DFT results

crystal; space group; system; method; result; measured
monoclinic ordered SnS₀.₇₅Se₁.₂₅; Cm; Cm order with 54% unlike pairs; PBE+D3(BJ); "ρ_calc 5.464 g/cm^3; mean NN distance 2.651 Å; length of lattice vector a 24.64 Å; b 3.779 Å; lattice constant c 6.531 Å; lattice angle β of the conventional cell 105.2 deg"; -
wurtzite beryllia; P6₃mc; -; PBEsol+D3(BJ); calculated electronic band gap 7.62 eV; band gap 10.59 eV (wurtzite)
tetragonal intermetallic RuIrCuAl; P4mm; -; SevenNet-l3i5 (machine-learned potential); minimum optical phonon frequency ω_min at the Γ point (imaginary modes negative) 128.7 cm⁻¹; -
2H epsilon-gallium(II) selenide; -; -; PBE+D3(BJ); volume per atom 24.4 A^3/atom; volume 24.14 Å³/atom (diffraction)
NbAlAs₂Br₂; -; sheet, +1.6% biaxial strain in its plane; PBE; calculated electronic band gap 0.57 eV; -
ScInGa2O6; R3; -; MACE-MPA-0 (machine-learned potential); minimum optical phonon frequency ω_min at the Γ point (imaginary modes negative) 132.4 cm⁻¹; -
hexagonal intermetallic BaAlGa; P6̄m2; -; PBEsol; minimum optical phonon frequency ω_min at the Γ point (imaginary modes negative) 85.48 cm⁻¹; -
monoclinic Pd₃PtGeSi₃; Pm; -; PET-OMat-S (machine-learned potential); minimum optical phonon frequency ω_min at the Γ point (imaginary modes negative) 68.44 cm⁻¹; -
AlSc4InN6; C2/m; -; r2SCAN; reciprocal of the direction-averaged inverse hole effective mass 0.516 m_e; -
CuPt-ordered GaAlAs2; R3m; -4.5% uniaxial strain along [0001], other dimensions held; PBEsol; calculated direct gap Eg,dir 0.586 eV; -
PtHgIn; P3m1; P3m1 order with 33% unlike pairs; r2SCAN; volume per atom 22.2 A^3/atom; -
trigonal cadmium mercury zinc selenide (CdHgZn₂Se₄); P3m1; +1% biaxial strain in the (0001) plane; Stillinger-Weber (force field); volume per atom 25.5 A^3/atom; -